Simulation summary

We ran hybrid DFT (HSE06) on Pb3Nb4O13 (R3m) and found that its calculated least direct gap is 3.94 eV. When Bi1 Br1 Hf1 O3 (P4/nmm) is calculated with r²SCANh, the calculated least direct gap is 4.32 eV, the density is 8.85 g/cm³ and the energy above competing phases is 92 meV/atom. We ran hybrid DFT (HSE06) on As2 Ba5 Te2 (C2/m) and found that its calculated least direct gap is 1.61 eV. We ran r²SCANh on scheelite HfGeO4 and found that its calculated least direct gap is 6.18 eV, its density is 8.50 g/cm³ and its energy above competing phases is -20 meV/atom. When Au1 Na3 Se2 (R-3c) is calculated with HSEsol, the calculated least direct gap is 3.50 eV, the density is 4.60 g/cm³ and the energy above competing phases is -28 meV/atom. We ran hybrid DFT (HSE06) on Ag1 Sc1 Te2 (P-3m1) and found that its calculated least direct gap is 1.66 eV. We ran r²SCAN+U on double perovskite Ca2FeTaO6 and found that its calculated least direct gap is 2.74 eV. We ran hybrid DFT (HSE06) on Ag(BF4)F (I-4) and found that its calculated least direct gap is 2.89 eV. We ran hybrid DFT (HSE06) on Ca1 Cd1 Mg2 S4 (Pmn21) and found that its calculated least direct gap is 3.86 eV. When Bi1 F5 Hf2 O3 (Cm) is calculated with hybrid DFT (HSE06), the calculated least direct gap is 5.37 eV, the density is 8.38 g/cm³ and the energy above competing phases is 134 meV/atom. We ran DFT (r2SCAN) on Cs2 Li1 Sb2 Y1 (P42/nmc) and found that its calculated least direct gap is 1.80 eV. We ran DFT (r2SCAN) on Sm3AuO6 (P-1) (remark: 4f levels left out) and found that its calculated least direct gap is 2.25 eV. We ran hybrid DFT (HSE06) on Ir1 O4 V1 (Pnc2) and found that its calculated least direct gap is 0.84 eV. When Cs1 F4 Mn1 (P4/n) is calculated with DFT (r2SCAN), the calculated least direct gap is 1.61 eV. When Ba3Lu4O9 (R3) is calculated with hybrid DFT (HSE06), the calculated least direct gap is 5.07 eV, the density is 8.03 g/cm³ and the energy above competing phases is -9 meV/atom. Experiment gives it a band gap of 5.64 eV (powder, diffuse reflectance). When CaBe2Sb2 (P-3m1) is calculated with hybrid DFT (HSE06), the calculated least direct gap is 1.62 eV. When F2 Mn9 O8 (P2) is calculated with r²SCAN+U, the calculated least direct gap is 1.33 eV. We ran hybrid DFT (HSE06) on H6 La1 Mg1 Na1 (P3) and found that its calculated least direct gap is 4.39 eV. We ran hybrid DFT (HSE06) on Cl1 Na1 O2 (C2/c) and found that its calculated least direct gap is 4.30 eV. We ran r²SCAN+rVV10 on Br2 C1 O2 (C2/m) and found that its calculated least direct gap is 2.38 eV. When inverse trirutile V2WO6 is calculated with hybrid DFT (HSE06), the calculated least direct gap is 2.14 eV. When Ac1 F1 S1 (P4/nmm) is calculated with DFT (r2SCAN), the calculated least direct gap is 2.40 eV. When RbLi3SiO4 (P-1) is calculated with hybrid DFT (HSE06), the calculated least direct gap is 6.32 eV. We ran hybrid DFT (HSE06) on Hg2CoTaO6 (R-3) and found that its calculated least direct gap is 2.80 eV. We ran HSEsol on K2 Li2 S4 Ti1 (Ccce) and found that its calculated least direct gap is 3.44 eV, its density is 2.18 g/cm³ and its energy above competing phases is -9 meV/atom. When Co1 Na2 O7 P2 (C2/c) is calculated with hybrid DFT (HSE06), the calculated least direct gap is 4.93 eV and the density is 3.32 g/cm³. We ran hybrid DFT (HSE06) on Ba1 Se3 Zr1 (P-1) and found that its calculated least direct gap is 2.23 eV. When F5 Fr2 O1 Ta1 (Cm) is calculated with hybrid DFT (HSE06), the calculated least direct gap is 6.80 eV. We ran hybrid DFT (HSE06) on Ac1 Cl6 Cs2 Na1 (Fm-3m) and found that its calculated least direct gap is 6.47 eV. We ran hybrid DFT (HSE06) on Au3 Hf3 Na1 O8 (R-3m) and found that its calculated least direct gap is 3.50 eV. We ran HSEsol on Tl2TeS2 (Cmc21) and found that its calculated least direct gap is 0.94 eV, its calculated band gap with spin-orbit coupling is 0.60 eV, its density is 7.13 g/cm³ and its energy above competing phases is 18 meV/atom. We ran hybrid DFT (HSE06) on Be1 I2 (I-42d) and found that its calculated least direct gap is 4.67 eV.